monoclinic HfS₂Se₂Ti (C2, No. 5)
functional: PET-OMat-S (machine-learned potential)
Hill shear modulus: 6.42 GPa
Hill-averaged Young's modulus: 15.14 GPa
isotropic Poisson ratio (VRH): 0.180
polycrystalline longitudinal sound velocity: 2.033 km/s
transverse wave speed cT in a polycrystalline solid: 1.270 km/s
θD from elastic constants: 132.3 K

trigonal mercury telluride (HgTe) (P3₂21, No. 154)
functional: LDA+SOC
Hill shear modulus: 17.78 GPa
Hill-averaged Young's modulus: 46.15 GPa
C11: 56.88 GPa
C12: 20.34 GPa
C13: 31.54 GPa
C33: 66.02 GPa
measured: HgTe (F-43m): shear modulus = 14.6 GPa (290 K, Hill average from single-crystal stiffnesses), Young's modulus = 39.4 GPa (290 K, Hill average from single-crystal stiffnesses)

monoclinic Cd₅Hg₃Te₈ (Cm, No. 8)
functional: PET-OMAD-S (machine-learned potential)
Hill shear modulus: 11.65 GPa
Hill-averaged Young's modulus: 31.82 GPa
isotropic Poisson ratio (VRH): 0.366
polycrystalline longitudinal sound velocity: 2.893 km/s
transverse wave speed cT in a polycrystalline solid: 1.329 km/s
θD from elastic constants: 137.1 K

tetragonal ClCsCuI (P4/mmm, No. 123)
functional: PET-OMAD-S (machine-learned potential)
Hill shear modulus: 6.62 GPa
Hill-averaged Young's modulus: 17.54 GPa
C11: 16.23 GPa
C12: 13.52 GPa
C13: 6.82 GPa
C33: 88.11 GPa

Se (P3121)
functional: DFT (PBEsol)
Hill shear modulus: 19.63 GPa
Hill-averaged Young's modulus: 48.06 GPa
C11: 36.97 GPa
C12: 10.43 GPa
C13: 28.63 GPa
measured: shear modulus = 9.2 GPa (trigonal, isotropic value for single-crystal data), Young's modulus = 23.4 GPa (hexagonal, isotropic average from single-crystal elastic constants, ultrasonics), C11 = 18.6 GPa (trigonal, single crystal, 298 K), C12 = 7.3 GPa (trigonal, single crystal, 298 K), C13 = 26.2 GPa (hexagonal, single crystal, 300 K)

monoclinic Nb₃W₄ (Cm, No. 8)
functional: PET-OMat-S (machine-learned potential)
Hill shear modulus: 75.90 GPa
Hill-averaged Young's modulus: 205.8 GPa

hexagonal boron arsenide (BAs) (P-6m2, No. 187)
functional: rev-vdW-DF2
Hill shear modulus: 38.77 GPa
Hill-averaged Young's modulus: 95.78 GPa
C11: 335.5 GPa
C12: 97.77 GPa
C13: -0.17 GPa
measured: BAs (cubic, F-43m): Young's modulus = 388 GPa (single crystal); BAs (zinc blende, F-43m): shear modulus = 128 GPa (single crystal, from measured elastic constants)

trigonal AlGa₃P₃Sb (P3m1, No. 156)
functional: MACE-MPA-0 (machine-learned potential)
Hill shear modulus: 34.33 GPa
Hill-averaged Young's modulus: 88.25 GPa
C11: 106.5 GPa
C12: 45.35 GPa
C13: 41.27 GPa
C33: 153.4 GPa